Simulation summary

- Ga2AlSb3 (P3m1), Hg substituting for Al (site 1 of 2), 1 in 6: PBE+D3 (remark: doubtful: it includes the strain energy of another functional's geometry) substitution energy E_sub 0.8 eV
- (110) cubic ZnS surface, 11.4 Å thick film: DFT (PBEsol) ionization potential 6.0 eV [experimental value: ionisation energy 7.5 eV ((110) face, photoemission)]
- monoclinic HfVTe4 (P2/m), free-standing 2D crystal, 1 monolayer: DFT-LDA (remark: doubtful: it includes the strain energy of another functional's geometry) ΔHf -0.4 eV/atom
- InAlO3 (R32): DFT (PBE) crystal density 5.778 g/cm³, average nearest-neighbor distance 1.993 Å, lattice parameter a 5.238 Å, c-axis length 13.77 Å, average distance between In and its 6 nearest neighbours 2.200 Å
- A15 Mo3Al (Pm-3n), neutral Mo vacancy, 32-atom cell, Mo-rich: DFT (PBEsol) defect formation enthalpy ΔHf 3.6 eV
- ordered BiBr0.5Cl2.5, free-standing 2D crystal: PBE+D3(BJ) (remark: doubtful: it includes the strain energy of another functional's geometry) ΔHf -1.0 eV/atom
- (11-20) trigonal ordered Sc0.5In0.5N surface (P3m1), 7.1 Å thick film: r2SCAN+D3(BJ)-ATM ionization potential 4.7 eV
- rhombohedral GeSb2S2Te2 (R3m), free-standing 2D crystal, 1 monolayer: rSCAN (remark: doubtful) CBM depth below vacuum 4.2 eV
- As2Te3, neutral antisite Te on the As sublattice in a sheet, 30-atom simulation cell: DFT-LDA (remark: doubtful) ionization potential 4.6 eV
- trigonal InGaBAs3 (P3m1): DFT (PBEsol) mean atomic volume 21 Å³ per atom
- LiBC5 (Amm2), (010) surface, 11.5 Å film: RPBE CBM depth below vacuum 4.8 eV
- BaSeS (Cc), (010) surface, 4.9 Å film: DFT (PBE) ionization potential 5.2 eV
- Ti2SiGe (Pmn21): MACE-MPA-0 (machine-learned potential) ΔHf -0.7 eV/atom
- orthorhombic VWSi4 (Cmmm): optB88-vdW (remark: doubtful: it includes the strain energy of another functional's geometry) ΔHf -0.2 eV/atom
- monoclinic ordered Sn0.3Ge0.4Si0.3 (Cm): DFT (PBEsol) lattice parameter a 7.190 Å, b-axis lattice constant 4.154 Å, c-axis length 17.14 Å, crystal density 4.789 g/cm³, average nearest-neighbor distance 2.503 Å, average distance between Si and its 4 nearest neighbours 2.539 Å
- monoclinic GaAlIn2O6 (Pm): DFT (PBEsol) crystal density 6.125 g/cm³, average nearest-neighbor distance 1.960 Å, lattice parameter a 5.826 Å, b-axis lattice constant 3.227 Å, c-axis length 6.382 Å, β angle of the conventional unit cell 107.4 °